Computed values

In the lab, Zn0.75Mg0.25S (alloy, P63mc) shows a band gap of 3.95 eV (film, 300 K, optical transmission). Within HSE06, MgZn3S4 (P3m1) is found to have a computed width of the largest electronic gap close to EF of 3.442 eV and a computed energy separation between the highest filled and lowest empty states of 3.442 eV.
A substitutional Ga impurity at the Zn site (GaZn) (site 2 of 4) in HgZn2SSe2 (#6) (1 out of 8) was studied in HSE06, where its computed width of the largest electronic gap close to EF equals 0.875 eV and its computed energy separation between the highest filled and lowest empty states equals 0.000 eV.
Br substituting for Se (site 4 of 4) in Zr3S2Se4 (P3m1) (1 in 16) was studied in DD-RSH-CAM, where its computed width of the largest electronic gap close to EF equals 0.574 eV and its computed energy separation between the highest filled and lowest empty states equals 0.000 eV.
A substitutional Sb impurity at the Mg site (SbMg) (site 3 of 3) in Mg4STe3 (#31) (1 out of 16) was studied in DSH, where its computed width of the largest electronic gap close to EF equals 1.891 eV, its computed energy separation between the highest filled and lowest empty states equals 1.891 eV, its total spin magnetic moment of the cell equals 1 μ_B and its highest spin moment of any atom equals 0.510 μ_B.
A substitutional C impurity at the N site (CN) in B5N4P (#82) (1 out of 16) was studied in r2SCAN, where its computed width of the largest electronic gap close to EF equals 3.058 eV and its computed energy separation between the highest filled and lowest empty states equals 0.000 eV.
When undoped MgSe (zinc blende, F-43m) is measured, the band gap is 4.05 eV (300 K). A substitutional C impurity at the Se site (CSe) in rock salt magnesium selenide (1 out of 27) was studied in r2SCAN, where its computed width of the largest electronic gap close to EF equals 1.689 eV and its computed energy separation between the highest filled and lowest empty states equals 0.000 eV.
Ag2SnGeBr6 (#146) was studied in HSE06, where its computed width of the largest electronic gap close to EF equals 2.583 eV and its computed energy separation between the highest filled and lowest empty states equals 2.583 eV.
Ge substituting for Ga (site 2 of 8) in Ga8Se5S3 (P3m1) (1 in 24) was studied in Hartree-Fock (remark: doubtful), where its computed width of the largest electronic gap close to EF equals 5.061 eV.
A substitutional Tl impurity at the In site (TlIn) in wolframite indium niobate (1 out of 4) was studied in B3LYP, where its computed width of the largest electronic gap close to EF equals 4.432 eV and its computed energy separation between the highest filled and lowest empty states equals 4.432 eV.
Experiment gives undoped PbSe (cubic, Fm-3m) a band gap of 0.27 eV (300 K). A neutral Pb vacancy (VPb) in lead selenide (#164) (calculated in a cell of 36 atoms) was studied in HSE06, where its computed width of the largest electronic gap close to EF equals 0.450 eV and its computed energy separation between the highest filled and lowest empty states equals 0.000 eV.
Experimentally, Li3TaO4 (C2/c) has a smallest direct gap of 4.85 eV (diffuse reflectance). Within r2SCAN, β-lithium orthotantalate (#15) is found to have a computed width of the largest electronic gap close to EF of 5.092 eV and a computed energy separation between the highest filled and lowest empty states of 5.092 eV.
In the lab, Zn3P2 (P42/nmc) shows a band gap of 1.5 eV. Within r2SCANh, tetragonal zinc phosphide is found to have a computed width of the largest electronic gap close to EF of 1.230 eV and a computed energy separation between the highest filled and lowest empty states of 1.230 eV.
A substitutional Se impurity at the Zn site (SeZn) in zinc aluminate spinel (#227) (25% Se doping) was studied in PBEsol, where its computed width of the largest electronic gap close to EF equals 1.722 eV and its computed energy separation between the highest filled and lowest empty states equals 1.722 eV.
As measured, undoped SiO2 (α-quartz, P3121) has a band gap of 8.9 eV. A substitutional vanadium impurity at the Si site in alpha-quartz silica (#154) (1 out of 9) was studied in WC (remark: doubtful), where its computed width of the largest electronic gap close to EF equals 3.311 eV.
Within HSE06, InAlSb2 (#160) is found to have a computed width of the largest electronic gap close to EF of 1.058 eV and a computed energy separation between the highest filled and lowest empty states of 1.058 eV.
A neutral K vacancy (VK) in RbKAuSb (#40) (calculated in a cell of 32 atoms) was studied in PBE0, where its computed width of the largest electronic gap close to EF equals 1.353 eV, its total spin magnetic moment of the cell equals 1 μ_B and its highest spin moment of any atom equals 0.196 μ_B.